{"compound": "trigonal lithium hexafluorozirconate", "system": "+0.5% (0001) biaxial strain", "method": "SCAN", "volume [Å^3/atom]": 10.9, "measured": "unstrained Li2ZrF6 (P-31m): volume = 11.12 Å³/atom (diffraction)"}
{"compound": "titanium molybdenum nitride (TiMo3N4)", "space_group": "P-6m2, No. 187", "system": "-1.6% axial strain in the [11-20] direction", "method": "GGA-PBEsol", "volume [Å^3/atom]": 9.6}